DFT results

* LiRu2P in Cmcm, orthorhombic: MACE-MPA-0 (machine-learned potential) (remark: doubtful: it relaxed to a cell whose proportions differ from the given one's by over 8%) compression modulus 166 GPa
* YLuC3N6 in Cm, monoclinic, at the lattice parameters of YScC3N6: DD-PBE0 calculated electronic band gap 4.0 eV
* K2MnGeF6 in R-3, rhombohedral, all spins aligned parallel: HSE06 calculated electronic band gap 4.1 eV
* BaAuGa2 in Cmcm, orthorhombic: r2SCAN compression modulus 53 GPa
* orthorhombic BiNiO3 in Pnma, orthorhombic: PBEsol volume 11 Å³/atom
* WInO4 in P-3m1, trigonal: HSE06 (remark: doubtful) directional harmonic mean hole mass ⟨1/m_h*⟩⁻¹ 6.230 m_0
* C3H3N3S3 in P-1: HSE06+D3(BJ) frequency of the lowest Γ-point optical mode (negative values denote imaginary frequencies) 20.83 cm^-1
* Al2Se3S2 in Cm, monoclinic, [010] axis strained uniaxially by +1%: r²SCAN+D3(BJ) calculated electronic band gap 2.1 eV
* W5Mo4 in I4/mmm, +1.5% uniaxial strain along [110]: PET-OMAD-S (machine-learned potential) volume 16 Å³/atom
* BaVAs2O8 in C2/m, monoclinic, (001) biaxial strain, ε = -0.5%: r2SCAN largest atomic spin magnetic moment 0.991 μB, E_strain 0.531 meV per atom, ⟨σ_∥⟩ (tension positive) -0.807 GPa
* SrGeS3 in Pm-3m, cubic: WC average DOS within approximately ±0.2 eV of the Fermi level 0.477 states/eV per atom
* V3C in Pnma: mBEEF (remark: doubtful: it includes the strain energy of another functional's geometry) relative energy E_rel (reference: Cmcm structure) 26.58 meV per atom
* CrPd9Au2 in I4/mmm, tetragonal, ordering with I4/mmm symmetry, 56% of pairs unlike: r2SCAN density 12.66 g/cm3, nearest-neighbor distance averaged over all atoms 2.760 Å, lattice constant a 5.574 Å, c 23.71 Å
* cubic Ba2BiTaO6, under 2.5 GPa pressure: HSE06 volume 16 Å³/atom
* TaO2 in P21/c, monoclinic: HSE06 calculated E_g^dir 1.374 eV [measured: TaO2 (P42/mnm): band gap = 0.3 eV (film, spectroscopic ellipsometry)]
* rock-salt YSe, [001] axis strained uniaxially by +0.8%: r2SCAN average DOS within approximately ±0.2 eV of the Fermi level 0.495 states/eV per atom, avg. Fermi velocity v_F 8.473 10⁵ m/s, E_strain 0.889 meV per atom, σ (uniaxial, tension positive) 1.484 GPa
* Co2AlGe in Fm-3m: PBEsol elastic constant C12 154.4 GPa, elastic constant C44 109.6 GPa, largest atomic spin magnetic moment 0.603 μB, Poisson's ratio (Voigt–Reuss–Hill average) 0.304, longitudinal sound speed in the polycrystalline material 6.340 km/s, transverse wave speed c_T in a polycrystalline solid 3.365 km/s
* Ga4GeSb2Se in I-42m: r2SCAN calculated electronic band gap 0.3 eV
* MnCo2Fe8 in C2/m, monoclinic: MEAM (force field) (remark: without LO-TO splitting) top zone-centre optical mode 298 cm^-1
* Sn4CSi3 in Amm2, orthorhombic, (001) biaxial strain, ε = -1%: PBEsol volume 24 Å³/atom
* MnAu5 in C2/m: r2SCAN density 16.70 g/cm3, nearest-neighbor distance averaged over all atoms 2.852 Å, lattice constant a 9.281 Å, unit-cell edge length b 4.002 Å, c 5.879 Å, lattice parameter β (conventional cell) 108.8 degrees
* TiMo2NiSi4 in Pm, monoclinic: PBEsol ΔH_f -0.4 eV per atom
* LaCrSe3 in R-3, rhombohedral: HSE06 total magnetic moment per atom 0.0 μB/atom
* LaAlP2O6 in R-3m, rhombohedral: MACE-MPA-0 (machine-learned potential) volume 12 Å³/atom
* Hf4Mo in R-3m, rhombohedral: r2SCAN volume 21 Å³/atom
* infinite-layer SrCuO2 in P4/mmm, tetragonal, [001] axis strained uniaxially by +1.5%: rMS-RPBEl volume 14 Å³/atom
* SrCuBi in P4/nmm: SevenNet-0 (machine-learned potential) volume 28 Å³/atom
* Sb2As2Te3 in Pm, monoclinic, under 3 GPa pressure: r²SCAN+D3(BJ) volume 27 Å³/atom
* CoTaNbSb3 in I212121, orthorhombic: PET-OMat-S (machine-learned potential) frequency of the lowest Γ-point optical mode (negative values denote imaginary frequencies) 61.54 cm^-1
* Bi4SSeTe4 in R3m, rhombohedral, [11-20] axis strained uniaxially by +1%: r²SCAN+rVV10 volume 32 Å³/atom
* C49 HfGe2: PBEsol volume 17 Å³/atom [measured: volume = 18.03 Å³/atom (diffraction)]
* Ca4FeNi2C5 in C2/m, monoclinic, (001) biaxial strain, ε = +3%: r2SCAN (remark: not the ground state) average DOS within approximately ±0.4 eV of the Fermi level 0.249 states/eV per atom, spin polarisation near the Fermi level -26.20 %, largest atomic spin magnetic moment 2.440 μB